Within MS2, half-Heusler LiMgAs (+1.5% [001] uniaxial strain) is found to have an energy relative to the unstrained cell of 1.171 meV/atom and a uniaxial stress, positive in tension of 1.354 GPa.
SrMgTi$_2$O$_6$ (space group P4mm) was studied in PBE, where its theoretical smallest direct gap equals 2.383 eV.
Within PET-OMat-S (machine-learned potential), rutile NiF$_2$ (+2.4% biaxial (001) strain at constant perpendicular cell length) is found to have an energy relative to the unstrained cell of 9.006 meV/atom and a mean in-plane stress, positive in tension of 4.855 GPa.
Within GFN1-xTB (tight binding), W2SSe3 (space group P-3m1) is found to have a theoretical band gap of 1.11 eV.
AlBP$_2$ (space group P-3m1) was studied in PBE+D3(BJ) (remark: doubtful), where its lattice constant c equals 13.12 Å.
SbVSe$_4$ (space group P-6m2) (biaxially strained by +2% in the (11-20) plane) was studied in PBE+D3(BJ), where its strain normal to the (11-20) plane equals -0.854 %.
Within r²SCAN, W$_2$MoO$_9$ (space group P4/mmm) (at 4 GPa) is found to have a lattice constant a of 3.784 Å, a lattice constant c of 11.35 Å, a density of 6.210 g/cm³, a mean distance to the nearest neighbour of 1.890 Å, a shortest distance from W to its first shell of neighbours of 1.892 Å and a longest distance from W to its first shell of neighbours of 1.896 Å.
Zn$_3$HgSTe$_3$ (space group Pmm2) was studied in PBEsol, where its volume equals 27.1 Å³ per atom.
A 2D slab of PtSe$_2$ (uniaxial strain of -0.5% in the sheet plane, transverse to the shortest primitive vector) was studied in r²SCAN, where its ionization energy equals 5.92 eV.
Within PBE, Ga2AlN3 (space group P-3m1) (at 3 GPa) is found to have a lattice constant a of 2.961 Å, a lattice constant c of 7.260 Å, a density of 6.279 g/cm³, a mean distance to the nearest neighbour of 2.082 Å and a mean distance from the Ga site to its 6 nearest neighbours of 2.115 Å.
Within HSE06@PBE, MgHgSe2 (space group P3m1) (-2.25% uniaxial strain along [1-100]) is found to have a theoretical smallest direct gap of 1.066 eV.
w-BN (space group P63mc) (+2.4% biaxial strain in the (0001) plane, other dimensions held) was studied in PBE+D4, where its lowest optical phonon at the zone centre (negative if imaginary) equals 469.3 cm⁻¹.
Within MACE-MPA-0 (machine-learned potential), Co$_2$PtNi (space group Cmmm) is found to have a volume of 12.4 Å³ per atom.
Within PBE, Al$_6$P$_3$As$_2$Sb (space group C2) (under +3.6% shear between [010] and [001]) is found to have a hole mass (harmonic mean over directions) of 0.277 m_e.
Within LDA, Mn$_3$Co$_3$Pt$_2$ (space group P4mm) (+2.4% uniaxial deformation along [110], cell otherwise fixed) (remark: not the ground state) is found to have a theoretical band gap of 0.00 eV.
Within HSE06@PBE, GaYAs2 (space group P3m1) is found to have a theoretical band gap of 0.73 eV.
Within PBE, Fe$_9$PtSn$_2$ (space group Cmmm) (+3.6% [100] uniaxial strain) is found to have a density of states within about 0.4 eV of the Fermi level of 0.866 states/eV per atom, a spin polarisation near the Fermi level of -38.81 % and a largest spin moment on one atom of 2.383 μB.
CdGePAs (space group R3m) (-3% [0001] uniaxial strain) was studied in PET-OMAD-S (machine-learned potential), where its volume equals 23.9 Å³ per atom.
Within PET-OMat-S (machine-learned potential), cubic perovskite CaTiO$_3$ is found to have a volume of 11.8 Å³ per atom. Experiment gives CaTiO3 (Pnma) a volume of 11.18 Å³/atom (diffraction).
Within r²SCAN, Ca$_2$InVO$_6$ (space group P4/mmm) is found to have a formation energy of -2.52 eV per atom.
Within rVV10, ReSbBr (space group P-6m2) is found to have a magnetic moment of 0.18 μB per atom.
Within PET-OMAD-S (machine-learned potential), CuAu-ordered Ga$_2$PAs (biaxially strained by -0.5% in the (001) plane) is found to have an energy relative to the unstrained cell of 0.367 meV/atom and a mean in-plane stress, positive in tension of -0.553 GPa.
K2MgCrF6 (space group I4/mmm) (at 2.5 GPa) was studied in PBE, where its largest spin moment on one atom equals 3.671 μB.
β-CsCl was studied in r²SCAN (remark: doubtful), where its hole mass (harmonic mean over directions) equals 1.887 m_e.
SiMo4Ge7 (space group Pm) was studied in PET-OMAD-S (machine-learned potential), where its formation energy equals -0.29 eV per atom.
Within SevenNet-l3i5 (machine-learned potential), LiBiO$_2$ (space group R-3m) is found to have a shear modulus (Hill average) of 17.58 GPa, a Young's modulus (Hill average) of 48.90 GPa, an elastic constant C11 of 147.5 GPa, an elastic constant C12 of 75.69 GPa, an elastic constant C13 of 37.81 GPa and an elastic constant C33 of 101.5 GPa.
Within PBE, Li$_4$AgBr$_5$ (space group R-3m) (at the lattice parameters of Li$_4$AgCl$_5$) is found to have an electron effective mass of 0.47 electron masses.
ThAl$_2$ (space group P6/mmm) (+2.4% [0001] uniaxial strain) was studied in LDA+SOC, where its density of states within about 0.2 eV of the Fermi level equals 0.194 states/eV per atom.
EuZnSn (space group Immm) (at the lattice parameters of EuZnGe) was studied in PBEsol, where its magnetic moment equals 2.33 μB per atom.
A 2D slab of GaTe (ε$_{biax}$ = -1% in plane) was studied in PBE, where its ionization energy equals 5.29 eV.
Within PBEsol, InGa$_2$As$_3$ (space group I-4m2) is found to have a volume of 24.5 Å³ per atom.
Within PBEsol, Ba$_3$Ti$_2$PbO$_9$ (space group Cmmm) is found to have a volume of 13.6 Å³ per atom.